Within PBE, NiCuAl2 in R3m (on the lattice of AgCuAl2) (remark: doubtful) is found to have a mean Fermi velocity of 4.806 10⁵ m/s.
Within r2SCAN, ordered W0.5Mo0.5 in Cmmm (remark: doubtful) is found to have a mean Fermi velocity of 8.391 10⁵ m/s.
Within PBEsol, NiIn3 in Immm (remark: doubtful) is found to have a mean Fermi velocity of 8.626 10⁵ m/s.
dhcp elemental silver was studied in r2SCAN (remark: doubtful), where its mean Fermi velocity equals 14.15 10⁵ m/s.
Pb2CGe in R3m was studied in PBEsol (remark: doubtful), where its mean Fermi velocity equals 8.170 10⁵ m/s.
Experiment gives CoFe0.5Al0.5 (Pm-3m) an ordered moment of 2.68 μB (film, 10 nm, for Fe, 300 K, XMCD sum rules). full-Heusler AlCo2Fe was studied in WC, where its mean Fermi velocity equals 6.146 10⁵ m/s and its largest spin moment on one atom equals 2.705 μB.
V3Ge in Pm-3m (on the lattice of Nb3Ge) was studied in PBEsol (remark: doubtful), where its mean Fermi velocity equals 1.589 10⁵ m/s.
CoMo2Ni in Pmmm was studied in r2SCAN+rVV10 (remark: doubtful), where its mean Fermi velocity equals 3.333 10⁵ m/s.